First-principles data

When LiSbTe2 (space group R-3m, #166) is calculated with vdW-DF-cx, the computed electronic band gap is 0.71 eV.
We ran LDA on Mn3Fe2O5 (space group R-3m, #166) and found that its computed electronic band gap is 0.00 eV.
When W2Co (space group Fmmm) (on the lattice of Fe2Co) is calculated with LDA (VWN), the computed electronic band gap is 0.00 eV.
We ran r2SCAN on lead metastannate (space group P4mm, #99) and found that its computed electronic band gap is 1.99 eV. Experimentally, PbSnO3 (Fd-3m) has a band gap of 2.8 eV (powder, UV-vis diffuse reflectance).
When Sn2F3I (space group Cmcm, #63) (+0.5% uniaxial strain along [100]) is calculated with RPBE, the computed electronic band gap is 2.37 eV.
When Hf2ZrGeO8 (space group P2, #3) (on the lattice of Hf2TiGeO8) is calculated with PBEsol, the computed electronic band gap is 4.15 eV.
When aluminium vanadate (space group P-421m, #113) (at 4 GPa) is calculated with PBE0, the computed electronic band gap is 2.79 eV.
When a sheet of InSe is calculated with HSE06, the computed electronic band gap is 2.48 eV.
When copper gallium diselenide (space group I41/amd, #141) is calculated with r2SCAN, the computed electronic band gap is 0.00 eV. Measurements on CuGaSe2 (chalcopyrite, I-42d) find a band gap of 1.7 eV (298 K).
We ran HSE06 on AuInSSe (space group P3m1, #156) and found that its computed electronic band gap is 0.00 eV.
When Rb6OBr4 (space group R-3c, #167) is calculated with AM05, the computed electronic band gap is 1.79 eV.
When Ga2AlAs2Sb (space group P3m1) (+1.5% uniaxial strain along [11-20], other dimensions held) is calculated with r2SCAN, the computed electronic band gap is 0.16 eV.
We ran PBEsol on Hf3SnO8 (space group I-42m, #121) and found that its computed electronic band gap is 3.58 eV.
We ran HSE06 on K2TaNbO6 (space group R3m, #160) (+4.5% biaxial strain in the (0001) plane) and found that its computed electronic band gap is 3.97 eV. Measurements on unstrained KTa0.5Nb0.5O3 (alloy) find a band gap of 3.6 eV.
We ran PBEsol on SnPtTe4 (space group P2/m, #10) (+1.2% uniaxial strain along [010]) and found that its computed electronic band gap is 0.00 eV.
We ran optB88-vdW on K2IrF6 (space group P-3m1) and found that its computed electronic band gap is 0.00 eV.
We ran PBE on ReGa3 (space group P42/mnm) and found that its computed electronic band gap is 0.00 eV.
When TaMo3N4 (space group P-3m1, #164) is calculated with LDA, the computed electronic band gap is 0.00 eV.
We ran HSE06@PBE on Sn3Si3N8 (space group C2, #5) and found that its computed electronic band gap is 2.61 eV.
When W3MoTe8 (space group P-6m2, #187) is calculated with rSCAN, the computed electronic band gap is 0.84 eV.
When In2Ga2AsSb3 (space group R3m, #160) is calculated with LAK, the computed electronic band gap is 0.00 eV.
When TiCrRu2N2 (space group P4mm) is calculated with WC, the computed electronic band gap is 0.00 eV.
We ran PBEsol on Sn7Si9 (space group R3m, #160) and found that its computed electronic band gap is 0.00 eV.
When half-Heusler HfCoBi is calculated with LDA, the computed electronic band gap is 1.04 eV.